ringwoodite (Mg2SiO4) by an optimally tuned hybrid → calculated energy gap 8.80 eV [experiment: Mg2SiO4 (forsterite, Pnma): band gap = 8.4 eV (single crystal)]
RbTiCl3 (No. 221) by r²SCAN+U+rVV10 → calculated energy gap 1.74 eV
K3Sb2Te3 (No. 146) by HSE → calculated energy gap 2.03 eV
NaNbOBr4 (No. 1) by rev-vdW-DF2 → calculated energy gap 1.65 eV
RbFe2Cl2F5 (No. 139) by HSE → calculated energy gap 3.36 eV
Zn2Si2As3P (No. 5) by DD-RSH-CAM with spin-orbit coupling → calculated energy gap 1.75 eV
NiZrO3 (No. 14), without spin polarization by GGA-PBE → calculated energy gap 0.34 eV
AlOCl (No. 59) by HSE → calculated energy gap 7.33 eV
GdBi3O6 (P2/c) by r²SCAN → calculated energy gap 1.52 eV
Rb3Sn2HO3 (P-3m1) by vdW-DF3-opt2 → calculated energy gap 1.75 eV
CaZrSe2 (No. 194) by HSE → calculated energy gap 0.40 eV
ordered Ba0.5Sr0.5O (No. 227) by HSE → calculated energy gap 3.86 eV
GdMg3Rh3 (No. 161) by GGA-PBE → calculated energy gap 0.00 eV
CuCd2InSe4 (I-42m) by HSE → calculated energy gap 1.04 eV [experiment: CuCd2InSe4 (alloy, F-43m): band gap = 1.05 eV]
NaOH (I4/m) by GGA-PBE → calculated energy gap 3.14 eV
Cs5InSn3 (No. 11) by HSE → calculated energy gap 0.74 eV